DFT results

When neutral Bi$_{i}$ in orthorhombic BaPd$_{2}$SbBi in Pmm2 (calculated in a cell of 30 atoms) is calculated with DFT-PBEsol, the DOS near E$_{F}$ (about ±0.4 eV) is 0.438 states/eV per atom.
We ran DFT-PBE on tetragonal CsGeBr$_{3}$ in I4/mcm and found that its formation energy is -1.20 eV/atom.
We ran SevenNet-l3i5 (machine-learned potential) on sinoite (Si$_{2}$N$_{2}$O) and found that its formation energy is -1.67 eV/atom. Experimentally, Si2N2O (Cmc21) has a formation enthalpy of -925 kJ/mol (sinoite, 298.15 K).
We ran DFT-PBE on neutral S$_{Co}$ in cubic CoSbS in P2$_{1}$3 (calculated in a cell of 24 atoms) (remark: doubtful: the moment doesn't fit the electron count, so bands are partly filled on this k-mesh) and found that its total magnetic moment per cell is 0.774 Bohr magnetons and its maximum local spin moment is 0.121 Bohr magnetons.
When a nanosheet of monoclinic Mo$_{2}$WS$_{6}$ in Cm (1L) is calculated with optB86b-vdW, the valence band maximum below the vacuum level is 6.01 eV.
When a nanosheet of rhombohedral MoAsF in R3m (1L) is calculated with PBE+D3(BJ) (remark: doubtful), the valence band maximum below the vacuum level is 5.72 eV.
When the (110) surface of InTe in C2/m (12.4 Å film) is calculated with DFT-PBE, the calculated VBM–CBM gap is 0.25 eV. When bulk InTe (I4/mcm) is measured, the band gap is 0.22 eV (polycrystal, optical absorption).
When orthorhombic GaMg$_{2}$AgSe$_{2}$S$_{2}$ in Pmn2$_{1}$ is calculated with DFT-PBEsol, the formation energy is -0.89 eV/atom.
We ran PBEsol+D3(BJ)-ATM on neutral Vac$_{Cu}$ in delafossite GaCuO$_{2}$ (pure-element reservoirs, 28-atom supercell) and found that its defect formation enthalpy ΔH$_{f}$ is 1.16 eV.
We ran PET-MAD-S 1.6 (machine-learned potential) on orthorhombic Y$_{4}$Mg$_{2}$GeSb$_{3}$ in Amm2 and found that its bulk modulus B$_{0}$ is 54 GPa.
We ran rVV10 on a nanosheet of orthorhombic ordered W$_{0.5}$Mo$_{0.5}$Se$_{2}$ in Pmma (1L) and found that its formation energy is -0.43 eV/atom.
We ran DFT-PBE on the (001) surface of monoclinic Al$_{4}$GeO$_{8}$ in C2/m (15.2 Å thick) and found that its calculated min. direct gap is 1.916 eV.